Task: estimate the r2SCAN result for C15 W2Zr.
Answer: volume per atom 18.5 Å^3/atom
Experimentally, W2Zr (Fd-3m) has a volume of 18.40 Å³/atom (diffraction).

Task: estimate the r2SCAN result for BiC2SbSc4 [P-6m2, hexagonal].
Answer: G-modulus 57.6 GPa, E 145 GPa, Poisson ratio 0.26, mass per unit volume 6.03 g/cm3, bulk modulus 101 GPa and elastic anisotropy index Aᵁ 0.11

Task: estimate the r2SCAN+rVV10 result for C20H8N2S4 [P2_1/c, monoclinic].
Answer: 3p orbital population per S atom (occupied states) 3.7 and band center ε_3p − E_VBM of occupied S states -3.64 eV

Q: What does r2SCAN give for CuErS2 [Pnma, orthorhombic]?
A: The electron effective mass along b is 0.32 m_0, the conduction-band effective mass along c is 2.6 m_0 and the me*[100] is 3.1 m_0.

Q: What does r2SCAN+rVV10 give for Cl7Cs3Rh [P4/mbm, tetragonal]?
A: The 5p orbital population per Cs atom (occupied states) is 6.0, the band center ε_5p − E_VBM of occupied Cs states is -6.26 eV, the 4d orbital population per Rh atom (occupied states) is 7.3, the band center ε_4d − E_VBM of occupied Rh states is -2.96 eV, the 3p orbital population per Cl atom (occupied states) is 5.5 and the band center ε_3p − E_VBM of occupied Cl states is -1.67 eV.

Q: What does r2SCAN+rVV10 give for NiMnSe4 [P2/m]?
A: The volume per atom is 19.5 Å^3/atom.

Task: estimate the r2SCAN+rVV10 result for P2Te4Ti5 [R-3m, rhombohedral].
Answer: ρ × λ (worst axis) 148 ×10⁻¹⁶ Ω m²

Q: What does r2SCAN give for Pa2Si3Zn [P-6m2, hexagonal]?
A: The ρ × λ (worst axis) is 23.9 ×10⁻¹⁶ Ω m².

Q: What does r2SCAN shifted to the HSE06 gap give for strontium zinc oxysulfide (SrZnOS) [Pnma, orthorhombic]?
A: The E_onset (direct absorption, α = 1/μm) is 3.83 eV, the calculated onset–gap separation (E_onset − E_gap) is 0.03 eV, the E_onset (direct absorption, α = 10/μm) is 4.74 eV, the 589 nm absorption coefficient due to k-conserving transitions is 0.00 per μm and the ideal solar cell efficiency for a 0.5 μm thick absorber with direct absorption only is 0.2 %.

Task: estimate the r2SCAN+rVV10 result for CoCsNpSe3 [Cmcm, orthorhombic].
Answer: mh* along c 2.1 m_0 and hole effective mass along the a axis 2.7 m_0

Q: What does r2SCAN give for HfLi2S3 [C2/c, monoclinic]?
A: The electron density-of-states effective mass is 0.56 m_0, the conduction-band effective DOS at 300 K is 1e+19 cm⁻³, the CB1–CB2 separation is 1.10 eV, the mh is 0.65 m_0, the hole density-of-states effective mass is 0.74 m_0 and the Nv at 300 K is 1.6e+19 cm⁻³.

Task: estimate the r2SCAN result for BiO8TaTi2 [C2/m, monoclinic].
Answer: single-crystal elastic constant C44 107 GPa, single-crystal elastic constant C55 53.4 GPa, single-crystal elastic constant C66 42.9 GPa, single-crystal elastic constant C15 30.6 GPa, single-crystal elastic constant C25 -31.2 GPa and single-crystal elastic constant C35 -3.6 GPa

Q: What does r2SCAN+U give for C2CrNaO6 [R-3, rhombohedral]?
A: The calculated energy band gap is 3.33 eV.

Task: estimate the r2SCAN+rVV10 result for C10H22Cl4Cu2N2 [P21/c].
Answer: 2p orbital population per N atom (occupied states) 3.1, band center ε_2p − E_VBM of occupied N states -8.78 eV, 1s orbital population per H atom (occupied states) 0.6, band center ε_1s − E_VBM of occupied H states -6.54 eV, 3d orbital population per Cu atom (occupied states) 9.8 and band center ε_3d − E_VBM of occupied Cu states -0.94 eV

Q: What does HSE06 give for BrMgSbSr [R-3m, rhombohedral]?
A: The calculated energy band gap is 2.06 eV.

Q: What does r2SCAN+rVV10 give for C12H6N2O4Pb [Pmn2_1, orthorhombic]?
A: The closest C–H contact distance is 1.08 Å, the closest C–O contact distance is 1.24 Å, the closest C–N contact distance is 1.33 Å, the shortest C–C distance is 1.38 Å and the closest Pb–O contact distance is 2.51 Å.